| Compound | Space group | Case | measured | Functional | Remark | Result |
|---|---|---|---|---|---|---|
| Pt₂CuAl₄ | R3̄m | - | - | r²SCAN | - | DOS within ~0.2 eV of EF 0.299 states/eV per atom |
| Ba₂Ir₄In₃Ga | P4̄m2 | - | - | TM | doubtful | DOS within ~0.2 eV of EF 0.475 states/eV per atom |
| Sc4SnSe3 | Cmmm | -2.25% biaxial strain in the (010) plane | - | HSE | - | DOS within ~0.2 eV of EF 0.297 states/eV per atom; E_strain 15.03 meV per atom; mean biaxial stress (tension positive) -5.323 GPa |
| Heusler MnCo₂Ge | - | - | ordered moment = 3.25 μB (for Mn, XMCD) | GGA-PBEsol | - | DOS within ~0.2 eV of EF 0.319 states/eV per atom; average band velocity magnitude at EF 5.027 10⁵ m/s; electron spin polarization in an energy window around EF 97.48 %; highest spin magnetic moment among all atomic sites 2.984 μ_B |
| La₂Au₆Al | P3̄m1 | - | - | r²SCAN | - | DOS within ~0.2 eV of EF 0.410 states/eV per atom |
| SrSnSe₃ | Pm3̄m | - | - | GGA-PBEsol | - | DOS within ~0.2 eV of EF 0.492 states/eV per atom |
| TaC | F4̄3m | - | - | mBEEF | - | DOS within ~0.2 eV of EF 0.328 states/eV per atom; average band velocity magnitude at EF 7.471 10⁵ m/s |
| Pd2In | C2/m | - | - | HSE | - | DOS within ~0.2 eV of EF 0.232 states/eV per atom; VRH shear modulus G 48.13 GPa; E_VRH 129.6 GPa; Poisson's ratio νH in the Hill approximation 0.346; polycrystalline P-wave velocity 4.318 km/s; transverse elastic wave velocity in the polycrystal 2.095 km/s |